Calculated properties

According to r²SCAN, SrPd$_2$Ga$_2$ (No. 139) has a crystallographic density D$_x$ of 7.23 g/cm³ and a total DOS at the Fermi energy of 0.506 per eV per atom. In experiments on CsSn (I41/acd), the volume is 45.51 Å³/atom (295 K, diffraction). At the r²SCAN level, CsSn (No. 88) shows an average volume per atom of 55.0 Å^3/atom. At the r²SCAN level, LiBF$_4$ (No. 121) shows a calculated E$_g$^dir of 10.03 eV. According to GGA-PBE, LiMgAuSn (No. 216) has a modulus of elasticity in shear of 14 GPa and a Young's modulus of elasticity of 40 GPa. At the HSE level, PbPtBr$_6$ (No. 148) shows a calculated bandgap of 2.06 eV. According to GGA-PBE, LuZrNS (R3m) has a crystallographic density D$_x$ of 8.29 g/cm³, an energy above the convex hull of competing phases of 53 meV per atom, a cohesive energy per atom of 6.40 eV/atom and a total DOS at the Fermi energy of 0.07 per eV per atom. According to r2SCAN+rVV10, Li$_2$BaAs$_2$ (No. 139) has a crystallographic density D$_x$ of 4.60 g/cm³, an energy above the convex hull of competing phases of -38 meV per atom and a cohesive energy per atom of 3.36 eV/atom. According to GGA-PBEsol, Au2TiIn (Fm-3m) has a net magnetic moment μ of 0.00 μB per atom. At the GGA-PBE level, BaLu2F8 (I-42m) shows an average volume per atom of 14.8 Å^3/atom. According to r²SCAN, Na$_3$VO$_2$F$_4$ (No. 7) has a heat of formation of -2.87 eV/atom. At the r²SCAN level, RbNbTeO$_6$ (No. 74) shows a heat of formation of -2.06 eV/atom. At the r²SCAN level, Lu$_3$Re$_5$Si (No. 12) shows a net magnetic moment μ of 0.00 μB per atom.